Calculated properties

crystal & symmetry & system & functional & remark & result & experiment \\
\hline
In2Ga2STe3 & Pm & - & rVV10 & doubtful: the gap is so narrow that the bands may be inverted & hole mass (harmonic mean over directions) 0.272 m_e & - \\
beta-BeO & - & +1% uniaxial strain along [001] & Tersoff (force field) & - & volume 8.0 Å³/atom & unstrained BeO (P42/mnm): volume 6.97 Å³/atom (diffraction) \\